Calculated properties

formula & space group & system & theory & mean atomic volume [Å³ per atom] & experiment \\
\hline
Pb$_{6}$S$_{2}$TeSe$_{3}$ & Amm2, orthorhombic & - & r2SCAN & 30 & - \\
Nb$_{5}$V & C2/m, monoclinic & - & PBEsol & 17 & - \\
carobbiite (KF) & - & biaxial ε$_{∥}$ = +1.6%, (111) plane & PBEsol+D3(BJ) & 18 & unstrained KF (Fm-3m): volume = 19.11 Å³/atom (diffraction) \\
Nd$_{2}$AuZnSi$_{2}$ & P$\bar{6}$m2, hexagonal & at a pressure of 4 GPa & r2SCAN & 21 & - \\
SnSi$_{7}$ & Pmm2, orthorhombic & at a pressure of 1.5 GPa & GFN1-xTB (tight binding) & 23 & - \\
Pt$_{4}$AgTi$_{5}$ & Pmmm, orthorhombic & - & HSE06 & 15 & - \\
InGa$_{2}$AlSb$_{2}$As$_{2}$ & Cm, monoclinic & -2% strain applied along the [001] axis & SevenNet-0 (machine-learned potential) & 28 & - \\
B19 VPt & Pmma & +1.6% uniaxial strain along [010] & PBEsol & 14 & unstrained VPt (P4/mmm): volume = 14.08 Å³/atom (diffraction) \\
Ga$_{4}$C$_{3}$ & R$\bar{3}$m, rhombohedral & biaxial ε$_{∥}$ = -0.8%, (0001) plane & HISS & 12 & - \\
Ruddlesden-Popper Ba$_{2}$ZrO$_{4}$ & I4/mmm, tetragonal & - & rigid-ion Morse (force field) & 17 & volume = 17.16 Å³/atom (diffraction) \\
LaPtNi & Imma, orthorhombic & - & r2SCAN & 18 & - \\
HgHfF$_{6}$ & Fm$\bar{3}$m, cubic & - & HSE06 & 20 & - \\
NaGeCl$_{3}$ & R3c, rhombohedral & biaxial ε$_{∥}$ = +1.5%, (0001) plane & PBEsol & 28 & - \\
LiZn$_{2}$GaS$_{4}$ & I$\bar{4}$2m, tetragonal & - & LDA & 19 & - \\
Zn$_{4}$Cu$_{4}$As$_{3}$P & I4mm, tetragonal & - & PET-OMAD-S (machine-learned potential) & 15 & - \\
Si3C & C2/m & +0.75% biaxial strain in the (001) plane & r2SCAN & 15 & - \\